Ga2O3 (Cc)
functional: LDA
mean distance from the O site to its first shell of neighbours: 1.867 Å

BiSbS₃, isolated sheet, in-plane uniaxial ε = -0.75%, ⊥ shortest lattice translation
functional: GGA-PBE
remark: doubtful
ionization energy: 6.1 eV

Li2H6SeSO10 (P1), -0.8% biaxial strain in the (010) plane
functional: GGA-PBEsol
mean electron mass: 0.89 m_e

ordered Ge₀.₈₇₅Si₀.₁₂₅ (Cm, #8)
functional: GGA-PBEsol
energy of formation: 0.0 eV/atom

Ni₄CaO₈ (R3̄m, #166)
functional: vdW-DF
density of states within about 0.4 eV of the Fermi level: 0.500 states/eV per atom
spin polarisation near the Fermi level: 45.33 %
largest spin moment on one atom: 1.228 μB

FeCu (P6̄m2, #187), (101̄0) in-plane biaxial strain of -3%, no out-of-plane cell relaxation
functional: r²SCAN
net moment: 1.4 μB/atom
experiment: unstrained FeCu (alloy, Fm-3m): saturation moment per atom 1.162 μB (0 K, saturation magnetization)

PbAg₄SrO₄ (C2, #5), biaxially strained by -1.5% in the (010) plane
functional: GGA-PBE
lattice constant a: 8.793 Å
lattice constant b: 9.212 Å
lattice constant c: 6.316 Å
density: 6.910 g/cm³
mean distance to the nearest neighbour: 2.131 Å
shortest distance from Ag to its first shell of neighbours: 2.070 Å

TiRuBi₂O₆ (P4/mmm, #123)
functional: r²SCAN
net moment: 0.1 μB/atom

Ni₂ScSi₂ (I4/mmm, #139), in the LaNi₂Si₂ lattice
functional: GGA-PBEsol
resistivity times mean free path, ρλ (along c): 8.826 10⁻¹⁶ Ω m²

BiNaSTe (Pmm2, #25)
functional: r²SCAN
density of states within about 0.4 eV of the Fermi level: 0.155 states/eV per atom

CuBeO₂ (I4̄2d, #122)
functional: vdW-DF-cx
remark: doubtful
density of states within about 0.2 eV of the Fermi level: 0.399 states/eV per atom
spin polarisation near the Fermi level: -64.71 %

Pb2HfTiO6 (Pmm2), -0.75% uniaxial strain along [010]
functional: r²SCANh
calculated smallest direct gap: 3.537 eV